Computed values

Formula; Space group; System; Theory; Remark; Result; measured
Pd3PtAg2S6; P-3m1; -; r2SCAN+SOC; doubtful; directionally averaged hole effective mass (harmonic mean) 0.908 m_0; -
AgAlTe2; I-42d; +1.6% uniaxial strain along [110]; r2SCAN; -; "lattice parameter along the a axis 6.427 Å; unit-cell edge length c 11.96 Å; volumetric mass density 5.243 g/cm3; ⟨d_NN⟩ 2.676 Å; minimum first-shell coordination distance d_min of Te 2.634 Å; longest Te–neighbour distance in the first coordination sphere 2.814 Å"; unstrained AgAlTe2 (chalcopyrite, I-42d): a = 6.309, c = 11.85 Å (298 K)
hexagonal Bi1 Sb1 Sc2; P63/mmc, #194; under an applied pressure of 1 GPa; PBEsol; -; density of states N(E) averaged over approximately E_F ± 0.2 eV 0.240 states/eV per atom; -
LaScPt2Zn; I-4m2; +1.5% biaxial strain in the (001) plane; HSEsol; without LO-TO splitting; highest-frequency Γ mode without LO–TO splitting 244 1/cm; -
tetragonal Ba2 Ca1 O6 Ru1; I4/m, #87; -; LDA; "not the ground state; doubtful: it includes the strain energy of another functional's geometry"; formation energy from the elements -2.62 eV/atom; -
Ge2BO3Br; P321; -; PBEsol; -; "lowest Γ-point phonon frequency excluding acoustic modes (imaginary reported as negative) 74.55 1/cm; average high-frequency dielectric constant 5.203; direction-averaged lattice contribution to the thermal conductivity at 300 K 1.395 W/mK; basal-plane (⊥ c) lattice thermal conductivity at T = 300 K 1.552 W/mK; lattice thermal conductivity in the c direction at 300 K 1.081 W/mK; lattice thermal conductivity (κ_xx + κ_yy + κ_zz)/3 at 300 K with one isotope per element 1.415 W/mK"; -
rhombohedral Ge4 S1 Se4 Sn1; R3m, #160; [1-100] axis strained uniaxially by +1.5%; PBEsol; -; mean atomic volume 22.4 A^3/atom; -
rhombohedral BaZrO3 (barium zirconate); R-3, #148; -; r2SCAN; -; total (electronic + ionic) dielectric constant 15.1; BaZrO3 (Pm-3m): static permittivity = 43 (ceramic, at 1 MHz)
Sr2SnI6; C2/m; -1.5% biaxial strain in the (001) plane; r2SCAN+D3(BJ); -; mean atomic volume 43.8 A^3/atom; -
CsKPdH2; I4mm; -; PBEsol; doubtful; total (electronic + ionic) dielectric constant 11.2; -
monoclinic Be1 Hg1 S2; Cm, #8; biaxial ε_∥ = +0.75%, (001) plane; PET-OMat-S (machine-learned potential); -; mean atomic volume 19.9 A^3/atom; -
monoclinic F1 Sc1 Se1; C2/m, #12; biaxial ε_∥ = +2.25%, (001) plane; MACE-MPA-0+D3(BJ) (machine-learned potential); -; lowest Γ-point phonon frequency excluding acoustic modes (imaginary reported as negative) 80.18 1/cm; -
rhombohedral Ba1 Se1 Sr1 Te1; R3m, #160; -; SCAN+rVV10; -; conduction-band effective mass 0.39 m_0; -
BiSb3Si2O10; P1; -; PBEsol; -; bulk modulus 73 GPa; -
BaLaSi2Ge2; P-3m1; on the lattice of BaLaAl2Ge2; PBEsol; -; "basal-plane resistivity due to electron-phonon scattering at 300 K 46.95 uOhm cm; phonon-limited resistivity along the c axis at 300 K 119.3 uOhm cm; λ_ep 1.184; mean free path l_e of conduction electrons at 300 K 2.794 nm"; -
rhombohedral In1 Sb2 Sc1 Te6; R3m, #160; -; r2SCAN+rVV10; without LO-TO splitting; highest-frequency Γ mode without LO–TO splitting 234 1/cm; -
monoclinic Cd2 Hg2 Te5 Zn1; Cm, #8; -; PBEsol; -; mean atomic volume 32.9 A^3/atom; -
Rb2PBr5; I4mm; -; PBEsol+D3(BJ); -; mean atomic volume 31.9 A^3/atom; -
orthorhombic Al1 Ba1 In1 Se2 Te2; Ama2, #40; -; r2SCAN; -; mean atomic volume 34.5 A^3/atom; -
trigonal Ca1 F6 V1 Zn1; P312, #149; -; CAM-B3LYP; -; maximum local spin moment 2.453 μB; -
orthorhombic Ca2 Cu2 In1; Immm, #71; -; r2SCAN; -; intrinsic resistivity at 300 K 16.8 uOhm cm; -
rhombohedral Al4 S1 Sb4 Zn1; R3m, #160; -; PET-OMat-S (machine-learned potential); -; lowest Γ-point phonon frequency excluding acoustic modes (imaginary reported as negative) 36.44 1/cm; -
2H-cuprous aluminate; P63/mmc, #194; -; PET-OMAD-S (machine-learned potential); -; mean atomic volume 9.9 A^3/atom; volume = 9.99 Å³/atom (diffraction)
trigonal Al3 Nb2 Pt1; P3m1, #156; -; r2SCAN-L; -; theoretical electronic band gap 0.00 eV; -
rhombohedral C1 Ge1 Sc2; R3m, #160; -; MACE-MPA-0 (machine-learned potential); -; "Voigt–Reuss–Hill shear modulus 57.47 GPa; isotropic Young's modulus in the Voigt–Reuss–Hill (VRH) scheme 143.2 GPa; second-order elastic constant C11 174.8 GPa; second-order elastic constant C12 69.04 GPa; second-order elastic constant C13 40.05 GPa; second-order elastic constant C33 199.4 GPa"; -
orthorhombic Ag4 Al3; Immm, #71; -; r2SCAN; -; mean atomic volume 16.3 A^3/atom; -
triclinic B2 Ba2 Ca1 Se4 Te2; P-1, #2; -; r2SCAN; -; conduction-band effective mass 1.22 m_0; -
monoclinic As1 Bi1 Se1 Te2; P2/m, #10; -; r2SCAN+D3(BJ); -; mean atomic volume 30.0 A^3/atom; -
tetragonal Ga1 Mo1 Y1; P4/nmm, #129; -; SevenNet-l3i5 (machine-learned potential); "doubtful: it relaxed to a cell whose proportions differ from the given one's by over 8%; without LO-TO splitting"; highest-frequency Γ mode without LO–TO splitting 237 1/cm; -
orthorhombic SrB2O4 (strontium metaborate); Cccm, #66; -; HSE06; -; "theoretical minimum vertical band gap 6.741 eV; directionally averaged hole effective mass (harmonic mean) 2.174 m_0; Voigt–Reuss–Hill shear modulus 57.14 GPa; isotropic Young's modulus in the Voigt–Reuss–Hill (VRH) scheme 144.2 GPa; polycrystalline Poisson's ratio ν (Hill average) 0.262; speed of sound (longitudinal, polycrystalline) 6.812 km/s"; -
orthorhombic Hg1 Se1 Sn1; Cmme, #67; under an applied pressure of 1.5 GPa; PBEsol; -; mean atomic volume 24.7 A^3/atom; -
rhombohedral Ir1 La6 O12; R-3, #148; -; r2SCAN+D3(BJ)-ATM; -; net magnetic moment μ 0.16 μ_B/atom; -